- InMg₃Pt₂ in No. 123: LDA computed band gap Eg 0.00 eV
- aluminum monoxycarbide in No. 166, under biaxial strain of +2.25% in the (101̄0) plane: PBE0 computed band gap Eg 2.16 eV
- AgNb₅ in No. 65, uniaxially strained by -1.5% along [100]: HSE06 computed band gap Eg 0.00 eV
- HgNa₂Se₂ in No. 139, under biaxial strain of +0.8% in the (001) plane: evGW0@PBEsol computed band gap Eg 2.74 eV
- SSeTe₂Zr₂ in No. 156, biaxially strained by -3% in the (0001) plane, cell otherwise fixed: rMGGAC computed band gap Eg 0.00 eV
- Al₃Ru in No. 129: LDA computed band gap Eg 0.00 eV
- GaIrS in No. 31: DD-PBE0 computed band gap Eg 0.92 eV
- Br₅GaLi₄ in No. 87: HSE06 computed band gap Eg 3.38 eV
- Cu₂Nb₃ in No. 139: HISS computed band gap Eg 0.00 eV
- BaAlGaB2O7 in R3, +2.4% uniaxial strain along [11-20]: GGA-PBEsol computed band gap Eg 4.35 eV
- Ag₄NiPd in No. 47: WC computed band gap Eg 0.00 eV
- H₃I₃S₃TiZr₂ in No. 8, lattice parameters set to Zr₂TiS₃H₃Br₃ values: r²SCAN+D3(BJ) computed band gap Eg 1.31 eV
- Sr3SSe2 in P-3m1: M05 computed band gap Eg 4.34 eV
- CdSe₂Zn in No. 160, under biaxial strain of +2% in the (0001) plane: vdW-DF2 computed band gap Eg 0.32 eV [experiment: unstrained CdSe2Zn (alloy, F-43m): band gap 2.1 eV (experimental value quoted from Adachi's 2009 compilation)]
- lithium peroxide in No. 12, under 1.5 GPa: DD-r²SCANH computed band gap Eg 7.13 eV [experiment: LiO (P63/mmc) at ambient pressure: optical gap 3.0 eV (powder, 295 K, UV/Vis diffuse reflectance)]
- MgCdSSe in Pmm2: HSE06 computed band gap Eg 2.64 eV
- AuKSe₂ in No. 127, under biaxial strain of -3% in the (100) plane: BEEF-vdW computed band gap Eg 0.89 eV
- NbRb₃SeTe₃ in No. 160, under biaxial strain of -1.2% in the (0001) plane: evGW0@r²SCAN computed band gap Eg 2.86 eV
- Br₂CsRb in No. 164, superlattice with a 2 + 2 repeat: HSE06 computed band gap Eg 5.10 eV
- Co2RuSn in Fm-3m: GGA-PBEsol computed band gap Eg 0.00 eV
- Cd2Al in Cmmm, on the lattice of Zn2Al: LDA (VWN) computed band gap Eg 0.00 eV
- AlCu₂OSe₃Tl in No. 1: r²SCANh computed band gap Eg 0.46 eV
- BGaInP₃ in No. 8: DD-PBE0 computed band gap Eg 1.02 eV
- LaNbO4 in P4/nbm: r²SCAN computed band gap Eg 4.19 eV [experiment: LaNbO4 (monoclinic fergusonite, C2/c): band gap 4.35 eV (powder, UV-vis diffuse reflectance)]
- Sr2HgF6 in Immm: GGA-PBEsol computed band gap Eg 3.01 eV
- Ge₄PbSn in No. 44, +6.75% shear, axes [010] and [100]: HSE06 computed band gap Eg 0.00 eV
- Ca₂LaO₃ in No. 164: PBEsol+SOC computed band gap Eg 0.00 eV
- Co₃Ga₄Mn in No. 123, uniaxially strained by +3% along [001]: HISS computed band gap Eg 0.00 eV
- BrI₃Mg₂ in No. 6: HLE17 computed band gap Eg 4.48 eV
- BeS₄SeZn₄ in No. 160: HSE06 computed band gap Eg 3.03 eV
- CsNdS₂ in No. 166: r²SCAN0 computed band gap Eg 3.83 eV
- Au2SiS3 in Cmc21, on the lattice of Ag2SiS3: LMBJ computed band gap Eg 1.78 eV